Computed values

Ga2Sb (space group P6_3/mmc) (+2.4% strain along [0001], no Poisson relaxation) was studied in SCAN (remark: doubtful), where its strain-induced change in total energy equals 3.265 meV/atom.
Within GAM, ordered MgInBr0.5Cl2.5 (space group I4/mmm) is found to have a formation energy per atom of -1.31 eV per atom.
MgSnO3 (space group P2_1/m) was studied in PBEsol, where its lowest zone-center optical phonon frequency (negative if imaginary) equals 89.46 cm-1.
WAlO4 (space group Cmmm) ((001)-plane biaxial strain: +2%) was studied in HSE06, where its lowest zone-center optical phonon frequency (negative if imaginary) equals 181.9 cm-1.
Within WC, Zr3AuN (space group Pm-3m) is found to have a N(E) within ~0.2 eV of EF of 0.689 states/eV per atom.
Within r2SCANh, scheelite-type ScVO4 ((001)-plane biaxial strain: +0.75%) is found to have a calculated electronic band gap of 3.71 eV. When unstrained ScVO4 (I41/amd) is measured, the optical gap is 3.49 eV (77 K, lowest band of the luminescence excitation spectrum).
Within HSE06, Nb5Mo3 (space group P4/mmm) (under 6 GPa) (remark: without LO-TO splitting) is found to have a maximum zone-center phonon frequency (no LO-TO splitting) of 270 cm-1.
Within evGW@r2SCAN, CdAgGaSe2S (space group P1) is found to have a calculated electronic band gap of 1.22 eV.
ordered TiPtGe0.5Si0.5 (space group P-4m2) ((001)-plane biaxial strain: +1.2%) was studied in Hartree-Fock, where its calculated direct band gap equals 5.800 eV.
SrMgCu2 (space group R-3m) was studied in HISS, where its N(E) within ~0.2 eV of EF equals 0.401 states/eV per atom and its average band velocity magnitude at EF equals 8.430 10⁵ m/s.
Within PBEsol, CdAl4As4S (space group R3m) ((10-10)-plane biaxial strain: -1%) (remark: without LO-TO splitting) is found to have a maximum zone-center phonon frequency (no LO-TO splitting) of 454 cm-1.
Within HISS, LiKSO4 (space group I-4) is found to have a calculated electronic band gap of 8.12 eV.
Ba2HfTaO6 (space group P4/mmm) was studied in HSE06, where its N(E) within ~0.2 eV of EF equals 0.217 states/eV per atom.
NaLa2RuO6 (space group C2/m) was studied in BLYP (remark: not the ground state), where its magnetic moment per atom equals 0.30 μB per atom.
CsVTe2 (space group C2/c) was studied in HSE06, where its calculated electronic band gap equals 0.67 eV.
Sr3CdIn6O12Te (space group R3m) was studied in r2SCAN, where its static relative permittivity equals 9.2.
Within SOGGA, Ta3In (space group P4/mmm) is found to have a Debye temperature from elastic constants of 299.6 K.
zincblende InP ((110)-plane biaxial strain: +1%) was studied in LDA+SOC, where its calculated electronic band gap equals 0.43 eV. As measured, unstrained InP (zincblende, F-43m) has a band gap of 1.34 eV (300 K).
Within SevenNet-0 (machine-learned potential), CaLaPtCu (space group Amm2) is found to have a lowest zone-center optical phonon frequency (negative if imaginary) of 61.98 cm-1.
Within r2SCAN, Ag2CuAl3 (space group Cmmm) (on the lattice of Ru2CuAl3) (remark: without LO-TO splitting) is found to have a maximum zone-center phonon frequency (no LO-TO splitting) of 374 cm-1.
Within PET-MAD-S 1.6 (machine-learned potential), LaZn4Pd (space group F-43m) is found to have a formation energy per atom of -0.37 eV per atom.
Within r2SCAN, wolframite-type NiMoO4 ((010)-plane biaxial strain: -1%) (remark: not the ground state; without LO-TO splitting) is found to have a maximum zone-center phonon frequency (no LO-TO splitting) of 849 cm-1. Experiment gives unstrained NiMoO4 (P2/c) a highest zone-centre phonon of 852 cm⁻¹ (polycrystal, 295 K, Raman spectroscopy).
Within PBEsol0, MgCdHgSeTe2 (space group P1) is found to have a volume of 31.2 Å3/atom.
ScSeF (space group C2/m) (+2.25% biaxial strain parallel to (001), zero out-of-plane strain) was studied in MACE-MPA-0+D3(BJ) (machine-learned potential) (remark: without LO-TO splitting), where its maximum zone-center phonon frequency (no LO-TO splitting) equals 330 cm-1.
Within r2SCAN+rVV10, As2Al2N3P (space group Pmm2) is found to have a calculated electronic band gap of 0.00 eV.
Within PET-MAD-S 1.6 (machine-learned potential), BaPbS2 (space group Pm) is found to have a bulk modulus K of 35 GPa.
Pb2BO3Br (space group P321) was studied in optB88-vdW, where its volume equals 20.8 Å3/atom.
PdNiF6 (space group R-3) was studied in HSE06, where its maximum site-projected spin moment equals 1.766 Bohr magnetons.
Within N12, ScNiCu (space group Cmcm) is found to have a volume of 14.4 Å3/atom.
2H delafossite CuGaO2 was studied in PET-OMAD-S (machine-learned potential) (remark: without LO-TO splitting), where its maximum zone-center phonon frequency (no LO-TO splitting) equals 745 cm-1. In the lab, CuGaO2 (rhombohedral delafossite, R-3m) shows a highest zone-centre phonon of 729 cm⁻¹ (Raman spectroscopy).
LaAuZn3 (space group I4mm) was studied in r2SCAN, where its formation energy per atom equals -0.50 eV per atom.
InGa2NPAs (space group P1) was studied in PBEsol, where its N(E) within ~0.4 eV of EF equals 0.061 states/eV per atom, its arithmetic mean of the Voigt and Reuss shear moduli equals 45.30 GPa, its isotropic Young's modulus in the Voigt–Reuss–Hill (VRH) scheme equals 116.0 GPa, its highest Γ-point phonon frequency of the simulation cell equals 553.8 cm-1, its energy of mixing ΔE_mix (reference states: Ga3NPAs and In3NPAs, both in space group Cm) equals 39.37 meV/atom and its ν (Hill average) equals 0.280.